When Cd2PdCa [Pnma] is calculated with r2SCAN, the atomic volume is 22.3 Å3/atom. When Pd6MnSb [P4/mmm] is calculated with r2SCAN, the atomic volume is 15.6 Å3/atom. We ran r2SCAN on ditantalum silicide [Pnma] and found that its atomic volume is 16.2 Å3/atom. We ran OFR2 on Ni4Ti3Mg [R-3m] and found that its atomic volume is 13.3 Å3/atom. We ran HSE06 on SnCdCu2SeS3 [Cm] and found that its atomic volume is 22.3 Å3/atom. We ran HSE06 on perovskite sodium antimonate and found that its atomic volume is 11.3 Å3/atom. Experiment gives NaSbO3 (Pnma) a volume of 11.21 Å³/atom (diffraction). When Na3Se2S [P-62m] is calculated with r²SCAN+rVV10, the atomic volume is 24.2 Å3/atom. When PdNi7Ge8 [P-1] is calculated with r2SCAN, the atomic volume is 13.7 Å3/atom. We ran r2SCAN on Hf5N4 [R-3m] and found that its atomic volume is 12.8 Å3/atom. When SnHgCu2Se2S2 [C2] is calculated with HSE06, the atomic volume is 23.2 Å3/atom. When Al4NiEr [Cmcm] is calculated with r2SCAN, the atomic volume is 16.7 Å3/atom. When Nb2Sr3O7 [P4_2/mnm] is calculated with r2SCAN, the atomic volume is 14.0 Å3/atom. We ran r2SCAN on magnesium orthovanadate [Cmce] and found that its atomic volume is 10.9 Å3/atom. When TiSc2O5 [Cmc2_1] is calculated with r²SCAN+rVV10, the atomic volume is 12.4 Å3/atom. When Bi2Sc3Se [Immm] is calculated with r2SCAN, the atomic volume is 24.9 Å3/atom. When Ni8Co3 [C2/m] is calculated with r2SCAN, the atomic volume is 10.6 Å3/atom. When Sn3InTe4 [P4/mmm] is calculated with r²SCAN+rVV10, the atomic volume is 31.2 Å3/atom. We ran r2SCAN on Tc3Sm2Si4 [P-1] and found that its atomic volume is 16.6 Å3/atom. When CsCl-type CdLa [Pm-3m] is calculated with r2SCAN, the atomic volume is 30.3 Å3/atom. Measurements on it find a volume of 29.66 Å³/atom (diffraction). We ran HSE06 on Al2SeO6 [Pnnm] and found that its atomic volume is 9.4 Å3/atom. When Dy3SnC [Pm-3m] is calculated with r2SCAN, the atomic volume is 23.1 Å3/atom. We ran r2SCAN on CdK2O2 [Pbcn] and found that its atomic volume is 19.1 Å3/atom. When it is measured, the volume is 19.20 Å³/atom (diffraction). We ran r²SCANh on lanthanum oxysulfate [C2/c] and found that its atomic volume is 13.7 Å3/atom. We ran r²SCAN+rVV10 on tin selenide [I4mm] and found that its atomic volume is 26.9 Å3/atom. In the lab, SnSe (Fm-3m) shows a volume of 27.27 Å³/atom (diffraction).